Simulation summary

ordered Na$_{2}$Mg$_{0.5}$Cd$_{0.5}$Cl$_{4}$ (P2/m, No. 10) / DFT (PBEsol) / volume: 22.5 Å³ per atom
(11$\bar{2}$0) AlBNP surface (P3m1, No. 156), 7.9 Å slab / DFT (PBE) / surface energy: 1.23 J/m²
AgBiClP (R3m, No. 160) / DFT-LDA / calculated band gap: 0.44 eV
rock-salt ClLi (Fm$\bar{3}$m, No. 225) / DFT (PBE) / volume: 17.0 Å³ per atom; vs observed: volume 17.00 Å³/atom (diffraction)
chalcopyrite CdGeAs2 (I-42d), (110) surface, 12.6 Å film / HSEsol / calculated smallest direct gap: 1.297 eV; vs observed: bulk CdGeAs2 (chalcopyrite, I-42d): band gap 0.53 eV (298 K)
(100) ordered AgIn$_{0.5}$Ga$_{0.5}$Se$_{2}$ surface (I$\bar{4}$, No. 82), 12.0 Å slab / PBE+D3 (remark: doubtful: it includes the strain energy of another functional's geometry) / surface energy: 0.80 J/m²
In$_{2}$AlP$_{3}$ (indium aluminum phosphide) (I$\bar{4}$m2, No. 119), (100) slab, 8.1 Å slab / HSE06@PBE / ionization energy: 5.76 eV
ordered YSc$_{1.5}$In$_{0.5}$N$_{3}$ (Cm, No. 8), neutral In antisite on the Y site (In$_{Y}$) (site 1 of 2), relative to the pure elements, supercell of 24 atoms / PET-OMat-S (machine-learned potential) / formation energy: 4.10 eV
MgZn$_{5}$O$_{6}$ (magnesium zinc oxide) (P31m, No. 157), (10$\bar{1}$0) slab, 14.8 Å slab / DFT (PBE) / electron affinity: 4.83 eV
GaGe$_{2}$SbTe$_{5}$ (P3m1, No. 156), neutral interstitial F (F$_{i}$), relative to the pure elements, supercell of 36 atoms / rVV10 / formation energy: -2.45 eV
intermetallic TlInBi$_{2}$ (Pmma, No. 51) / SevenNet-0 (machine-learned potential) / formation energy: 0.00 eV per atom
intermetallic Ti$_{2}$MnCo (P4/mmm, No. 123) / DFT (PBEsol) / elastic constant C13: 112.0 GPa / elastic constant C33: 366.1 GPa / elastic constant C44: 61.33 GPa / Poisson's ratio (Hill average): 0.319 / longitudinal speed of sound in a polycrystal: 6.678 km/s / transverse speed of sound in a polycrystal: 3.443 km/s
ScZnInO4 (R3m), (11-20) surface, 6.8 Å film / DFT (PBEsol) / mean distance to the nearest neighbour: 1.976 Å / distance between the film's outermost nuclei: 5.276 Å / shortest distance between two atoms: 1.886 Å
In2Ga3AlN6 (P1), Si substituting for In (site 1 of 2), 1 in 4 / DFT (PBEsol) / calculated widest gap near the Fermi level: 1.383 eV / calculated gap between filled and empty levels: 0.000 eV
Mg$_{2}$Ge (magnesium germanide), (111)-oriented film, thickness ≈ 11 Å / DFT (PBEsol) / lattice constant a: 4.503 Å / mean distance to the nearest neighbour: 2.718 Å / height between the outermost atoms: 8.813 Å
MoS$_{2}$Se$_{2}$V (P$\bar{6}$m2, No. 187), neutral vacant Mo site (Va$_{Mo}$), supercell size: 24 atoms / MS2 / density of states within about 0.4 eV of the Fermi level: 0.403 states/eV per atom / spin polarisation near the Fermi level: 19.49 % / net spin moment of the cell: 6.666 μB / largest spin moment on one atom: 0.991 μB
CSi$_{7}$ (P$\bar{4}$m2, No. 115) / RPBE / density of states within about 0.4 eV of the Fermi level: 0.070 states/eV per atom
chalcopyrite As$_{2}$MgSi, neutral Mg antisite on the Si site (Mg$_{Si}$), supercell size: 32 atoms / LAK (remark: doubtful) / net spin moment of the cell: 1.926 μB
MnP-type CrP (Pnma), (001) surface, 11.9 Å film / DFT (PBE) (remark: doubtful) / mean distance to the nearest neighbour: 2.298 Å / distance between the film's outermost nuclei: 11.02 Å / shortest distance between two atoms: 2.278 Å
ScInN2 (R-3m), (11-20) surface, 9.9 Å film / HSE06 hybrid DFT / calculated smallest direct gap: 1.302 eV
Ge$_{2}$PbSi (P$\bar{4}$m2, No. 115) / DFT (PBEsol) / lattice constant a: 4.152 Å / lattice constant c: 6.004 Å
(0001) ilmenite CdO$_{3}$Sn surface (R$\bar{3}$, No. 148), 10.0 Å slab / MACE-MPA-0 (machine-learned potential) / surface energy: 0.62 J/m²
Al$_{2}$NP (R$\bar{3}$m, No. 166), substitutional Ge on the P site (Ge$_{P}$), site fraction 1/7 / DFT (PBE) / density of states within about 0.4 eV of the Fermi level: 0.207 states/eV per atom
CuPt-ordered Ga2AsSb (R3m) / DFT (PBE) / volume: 26.9 Å³ per atom